DFT results

Compound	Symmetry	Case	Functional	Remark	Result	measured
Fe6PtNi	P4/mmm, no. 123	(001) biaxial strain, ε = +2%	DFT (PBEsol)	-	net magnetic moment μ 2.13 Bohr magnetons per atom	-
ZrTiSi2	Pmn2_1, no. 31	-	DFT (PBE)	-	unit-cell parameter a 3.729 Å; unit-cell parameter b 6.768 Å; unit-cell edge length c 5.184 Å; calculated density 4.957 g/cm^3; nearest-neighbor distance averaged over all atoms 2.545 Å; minimum distance from Si to its nearest neighbors 2.442 Å	-
K2Fe2Nb4O13	C2/m	-	PBE+U	-	net magnetic moment μ 0.38 Bohr magnetons per atom	-
GaP	P6_3mc, no. 186	cell parameters taken from GaAs	DFT (PBE)	-	calculated band-gap energy 0.96 eV	GaP (wurtzite, P63mc): band gap = 2.13 eV (nanostructure, 4 K)
InAl3P2As2	Pmm2, no. 25	-	DFT (PBE)	-	calculated density 3.605 g/cm^3; nearest-neighbor distance averaged over all atoms 2.447 Å; unit-cell parameter a 4.038 Å; unit-cell parameter b 4.052 Å; unit-cell edge length c 11.47 Å; average of the 4 shortest interatomic distances from the In site 2.591 Å	-
gahnite (ZnAl2O4)	-	(001) biaxial strain, ε = -2.4%	PBEsol+U	-	directional harmonic mean hole mass ⟨1/m_h*⟩⁻¹ 1.212 m0	-
MgCd3	P-6m2, no. 187	-	RPBE	-	bulk elastic modulus 38 GPa	MgCd3 (P63/mmc): bulk modulus = 40.1 GPa (Voigt average from measured stiffnesses)
theta-TaN	P-6m2, no. 187	(0001) biaxial strain, ε = -4.5%	DFT (PBE)	-	DOS near E_F (about ±0.2 eV) 0.028 states/eV per atom; strain-induced change in total energy 121.2 meV atom⁻¹; mean in-plane stress (negative in compression) -43.26 GPa	-
Ru2RhAl3	Pmmm, no. 47	-	DFT (LDA)	-	atomic volume 12.9 Å³ per atom	-
cubic BaTiO3	-	initial space group: Pm-3m	AM05	doubtful: it includes the strain energy of another functional's geometry	formation energy from the elements -3.09 eV atom⁻¹	BaTiO3 (P4mm): formation enthalpy = -1659.8 kJ/mol, or -3.4405 eV/atom (298 K)
Al2PSb	R3m, no. 160	(10-10) biaxial strain, ε = -0.5%	DFT (PBEsol)	without LO-TO splitting	highest Γ-point phonon frequency 418 cm⁻¹	-
sphalerite (ZnS)	-	[001]–[110] shear strain: +0.75%	PET-MAD-S 1.6 (machine-learned potential)	without LO-TO splitting	highest Γ-point phonon frequency 278 cm⁻¹	unstrained ZnS (F-43m): highest zone-centre phonon = 277 cm⁻¹ (Raman scattering at room temperature)
InScN2	P4/mmm, no. 123	-	DFT (r2SCAN)	-	electron effective mass 0.12 m0	-
CaCdSb	P-62m, no. 189	-	revPBE	-	DOS near E_F (about ±0.2 eV) 0.506 states/eV per atom	-
NaAu	Fd-3m, no. 227	cell parameters taken from NaIn	DFT (PBE)	without LO-TO splitting	highest Γ-point phonon frequency 135 cm⁻¹	-
TlGaZr2O6	Amm2	-	DFT (PBEsol)	-	electron effective mass 0.43 m0	-
Mn2SSe	C222, no. 21	[001]–[100] shear strain: +3.38%	TPSS	-	calculated band-gap energy 1.33 eV	-
YGa3N4	Pmmm, no. 47	cell parameters taken from YSc3N4	DFT (PBEsol)	-	nearest-neighbor distance averaged over all atoms 2.223 Å; average of the 6 shortest interatomic distances from the Ga site 2.265 Å	-
Ba2SrTi3O9	P4mm	-0.8% biaxial strain in the (001) plane	DFT (PBE)	-	atomic volume 13.0 Å³ per atom	-
K2Ge2Se5	P2_1/m, no. 11	[001]–[010] shear strain: +6.75%	DFT (PBE)	-	electron effective mass 0.37 m0	-
PdCoOS	R3m, no. 160	+1.2% [0001] uniaxial strain	DFT (PBEsol)	-	strain-induced change in total energy 2.223 meV atom⁻¹; uniaxial normal stress (compression negative) 4.604 GPa	-
Co2Ni3Si10	Immm	-3% uniaxial strain along [100]	DFT (r2SCAN)	-	strain-induced change in total energy 8.514 meV atom⁻¹; uniaxial normal stress (compression negative) -7.208 GPa	-
TaMn2	P63/mmc	-	DFT (PBEsol)	-	calculated density 12.71 g/cm^3; nearest-neighbor distance averaged over all atoms 2.475 Å; unit-cell parameter a 4.746 Å; unit-cell edge length c 7.792 Å; average of the 16 shortest interatomic distances from the Ta site 2.815 Å	a = 4.87, c = 7.95 Å (C14)
stannite Cu2ZnGeS4	I-42m	-	PET-MAD-S 1.6 (machine-learned potential)	-	atomic volume 18.6 Å³ per atom	-
ZnGaAlSe4	I-4, no. 82	pressurized to 1 GPa	DFT (r2SCAN)	-	softest optical mode frequency at q = 0 (negative if unstable) 83.21 cm⁻¹; average electronic part of the relative permittivity 6.214; directionally averaged long-wavelength refractive index 2.493; refractive index difference n_e − n_o 0.027	-
Mn5Co3N2	Pmm2, no. 25	-	DFT (LDA)	doubtful	formation energy from the elements -0.21 eV atom⁻¹	-
Y3ScO6	P3m1, no. 156	cell parameters taken from La3ScO6	DFT (r2SCAN)	doubtful	directional harmonic mean hole mass ⟨1/m_h*⟩⁻¹ 1.339 m0	-
D019 Ti3Ga	P63/mmc	-1.5% uniaxial strain along [11-20]	rev-vdW-DF2	-	atomic volume 16.0 Å³ per atom	unstrained Ti3Ga (P63/mmc): volume = 16.54 Å³/atom (diffraction)
LiLaHfTiO6	F-43m, no. 216	-	DFT (PBE)	doubtful	electron effective mass 0.66 m0	-
cubic SrHfO3	-	pressurized to 12 GPa	DFT (r2SCAN)	-	calculated smallest direct gap 4.697 eV	SrHfO3 (Pnma): band gap = 6.1 eV (film, spectroscopic ellipsometry)
2H-GeC	-	-	DFT (r2SCAN)	-	energy difference ΔE with respect to the Pm phase -454.4 meV atom⁻¹	-
Cs2AgGaCl6	P-3m1, no. 164	+0.8% [0001] uniaxial strain	DFT (PBE)	-	average transverse strain -0.027 %	-